Simulation summary

crystal & symmetry & case & observed & method & remark & result \\
\hline
La6IrBr10 & P-1 & - & - & r2SCAN+rVV10 & - & n-type DOS effective mass 8.7 m0; effective DOS N$_c$ (T = 300 K) 6.4e+20 per cm³; effective mass of holes 2.0 m0; DOS effective mass m*$_{DOS}$ (holes) 1.9 m0; valence-band effective DOS at 300 K 6.5e+19 per cm³ \\
MgZn$_2$O$_3$ & Cc, #9 & - & - & r2SCAN & - & rms displacement u$_{rms}$ of O along [100] at T = 298 K 0.082 angstrom; square root of the b-axis mean-square displacement of O at 298 K 0.081 angstrom; rms displacement of O along c at 298 K 0.082 angstrom \\
Ba$_2$Au$_2$In & Cmmm, #65 & - & - & r2SCAN & - & absolute value of eQV_zz/h at the gold nucleus 377 MHz; frequency of the uppermost Au NQR line 199 MHz \\
a-O-La-Al (20 at.% La and 20 at.% Al, balance O) & - & Al-site Se (Se$_\text{Al}$), mean over sites & - & HSE06 & this method failed its lab check; a learned potential made the glass & (+/0) CTL above the VBM 3.34 eV; (+/0) CTL below the CBM 1.93 eV \\
Cs$_2$LaGdS$_4$ & P$\bar{3}$m1, #164 & - & - & r2SCAN + spin-orbit coupling & - & magnetic anisotropy energy density 0.033 MJ/m³; magneto-crystalline anisotropy energy E$_{MCA}$ 0.051 meV per magnetic atom \\
orthorhombic GeS2 & Fdd2 & - & - & r2SCAN+rVV10 & - & rms displacement u$_{rms}$ of Ge along [100] at T = 298 K 0.109 angstrom; square root of the b-axis mean-square displacement of Ge at 298 K 0.105 angstrom; rms displacement of Ge along c at 298 K 0.139 angstrom; rms displacement u$_{rms}$ of S along [100] at T = 298 K 0.138 angstrom; square root of the b-axis mean-square displacement of S at 298 K 0.140 angstrom; rms displacement of S along c at 298 K 0.174 angstrom \\
NaInGe$_2$O$_6$ & C2/c, #15 & - & - & r2SCAN & - & √⟨u²⟩ per Cartesian component for Na at 0 K 0.071 angstrom; √⟨u²⟩ per Cartesian component for In at 0 K 0.033 angstrom; √⟨u²⟩ per Cartesian component for Ge at 0 K 0.036 angstrom; √⟨u²⟩ per Cartesian component for O at 0 K 0.058 angstrom \\
TaP(001) [I4$_1$md]/CdTe(100) [F$\bar{4}$3m] stack & - & - & - & r2SCAN+rVV10 & this method failed a lab check: work of separation & work of separation (WoS) 1.01 J m⁻² \\
Y4AgBiS8 & R3m & - & - & r2SCAN+rVV10 and r2SCAN & - & polaron-renormalized electron effective mass 1.1 m0 \\
Ba$_2$CePaO$_6$ & Fm$\bar{3}$m, #225 & - & - & r2SCAN shifted to the HSE06 gap & - & ideal PCE at 0.5 μm absorber thickness (direct transitions only) 6.3 % \\
Fd-3m Bi2Sn2O7(110) on F-43m BeSe(110) & - & - & - & r2SCAN+rVV10 & - & interface dipole Δ -1.12 eV \\
Ni$_5$SbP & P4/mmm, #123 & - & - & r2SCAN & metallic, and in good metals electrons carry most of the heat & longitudinal sound velocity 5.68 km/s; transverse acoustic velocity 2.76 km/s; average acoustic velocity 3.10 km/s; Θ$_D$ 402 K; κ$_{min}$ 1.2 W m⁻¹ K⁻¹ \\
Ruddlesden-Popper Ba$_3$Zr$_2$S$_7$ & I4/mmm, #139 & p-type conduction & - & HSE06 + spin-orbit coupling & - & largest ratio of power factor to scattering time at 300 K with a thermopower of at least 100 μV/K in magnitude 8.7 ×10¹⁰ W/(m K² s) \\
K$_2$Hg$_2$NiBr$_8$ & C2/m, #12 & - & - & r2SCAN+U+rVV10 & - & Br 4p orbital occupancy per atom 5.6; mean energy of the filled bromine 4p states measured from the valence band edge -1.96 eV \\
BaInGeF & P4/nmm, #129 & - & - & HSE06 + spin-orbit coupling & - & thermopower of the undoped material at 300 K assuming DOS-proportional scattering -7 μV/K \\
FePd$_3$Au$_2$ & Cmmm, #65 & - & - & r2SCAN + spin-orbit coupling & - & magnetic anisotropy energy density 0.39 MJ/m³; magneto-crystalline anisotropy energy E$_{MCA}$ 0.22 meV per magnetic atom; magnetic anisotropy field H$_K$ 1.8 T; dimensionless magnetic hardness (κ) 1.31; upper limit of the energy product 57 kJ/m³ \\
GeO$_2$(10$\bar{1}$1) [P3$_1$21]/RbH(110) [Fm$\bar{3}$m] stack & - & - & - & r2SCAN+rVV10 & - & work of separation (WoS) 1.35 J m⁻²; interface dipole Δ 3.17 eV \\
Ba2PtInO6 & R-3m & - & - & HSE06 & - & highest Pt on-site moment magnitude within atom-centered spheres 0.45 μB; highest O on-site moment magnitude within atom-centered spheres 0.12 μB \\
Zr$_2$Pt$_2$GaBi & I$\bar{4}$2d, #122 & missing Bi atom (v$_\text{Bi}$) & - & HSE06 & - & (2-/3-) CTL above the VBM 1.15 eV; (2-/3-) CTL below the CBM 0.10 eV \\
SnNb2O6 & C2/c & - & - & r2SCAN + spin-orbit coupling & - & thermopower S (undoped, best-conducting direction, 900 K) 841 μV/K; Seebeck coefficient α without doping (second most conductive axis, T = 900 K) 644 μV/K; undoped Seebeck coefficient along the third-best conducting direction at 900 K -320 μV/K \\
ceria (CeO$_2$) & - & on the r2SCAN structure & band gap = 3.23 eV (fluorite, diffuse reflectance) & G0W0 and the Bethe-Salpeter equation, for the lowest exciton, which may be dark or indirect & estimated for the indirect exciton, with the direct one at 2.91 eV & calculated optical bandgap 2.80 eV \\
Cs$_6$AuH$_3$F$_2$ & C2/m, #12 & - & - & r2SCAN+rVV10 & - & zz component of the Au electric-field-gradient tensor in its principal axis system 2.39 ×10²¹ V/m²; electric field gradient asymmetry η at the gold nucleus 0.55; absolute value of eQV_zz/h at the gold nucleus 31.6 MHz; frequency of the uppermost Au NQR line 16.6 MHz \\
NH$_4$NaPO$_3$F·H$_2$O & Pc, #7 & - & - & r2SCAN+rVV10 & - & √⟨u²⟩ per Cartesian component for Na at 298 K 0.132 angstrom; √⟨u²⟩ per Cartesian component for P at 298 K 0.106 angstrom; √⟨u²⟩ per Cartesian component for O at 298 K 0.139 angstrom; √⟨u²⟩ per Cartesian component for N at 298 K 0.138 angstrom; √⟨u²⟩ per Cartesian component for H at 298 K 0.188 angstrom; √⟨u²⟩ per Cartesian component for F at 298 K 0.153 angstrom \\
Hf$_4$Co$_3$Ir & R$\bar{3}$m, #166 & - & - & r2SCAN + spin-orbit coupling & - & orbital moment of Ir for c-axis magnetisation 0.039 μB; orbital moment of Ir for a-axis magnetisation 0.037 μB \\
MnRhPt$_3$ & Cmcm, #63 & - & - & r2SCAN + spin-orbit coupling & - & magnetic anisotropy energy density 1.76 MJ/m³; magneto-crystalline anisotropy energy E$_{MCA}$ 0.81 meV per magnetic atom \\
Cr2FeC2 & Cmcm & - & - & r2SCAN + spin-orbit coupling & - & orbital moment of Cr for a-axis magnetisation -0.001 μB; orbital moment of Fe for a-axis magnetisation 0.041 μB; orbital magnetic moment of chromium with spins along the b axis -0.003 μB; orbital magnetic moment of iron with spins along the b axis 0.041 μB \\
alpha-quartz GeO2 & P3121 & P on Ge's site next to interstitial H & - & HSE06 & shallow levels aren't counted & highest stable charge state 2 e \\
Y$_2$OS$_2$ & P2$_1$/c, #14 & - & - & r2SCAN & - & polaronic hole mass 1.8 m0 \\
Ba$_3$BN$_3$ & P4/mmm, #123 & - & - & HSE06 + spin-orbit coupling & - & σ$_{aa}$/τ at zero doping and T = 600 K 2.3e-05 ×10¹⁸ per Ω m s; intrinsic σ/τ along c at 600 K 3.8e-06 ×10¹⁸ per Ω m s \\
YAgAuSi$_2$ & I$\bar{4}$m2, #119 & Au-197 Mossbauer data & - & r2SCAN & - & quadrupole splitting ΔE$_Q$ of Au -1.14 mm/s; zz component of the Au electric-field-gradient tensor in its principal axis system -10.8 ×10²¹ V/m²; electric field gradient asymmetry η at the gold nucleus 0.00 \\
V$_3$Zn$_4$ & P6$_3$/m, #176 & - & - & r2SCAN & The state that began with all its spins parallel has moments of quite other sizes, and lies 44 meV per spin above this order in r2SCAN, which is far less than in the model. So its spins don't follow the model, and none of these values can be relied on & Weiss temperature θ$_W$ -1410 K \\
NdHg(100) [Pm$\bar{3}$m]/ZnAs(010) [Pbca] & - & - & - & r2SCAN+rVV10 with HSE06 band edges & this method failed a lab check: a barrier's change between two metals on one substrate; 4f levels left out & n-type Schottky barrier 0.41 eV; p-type Schottky barrier 0.50 eV \\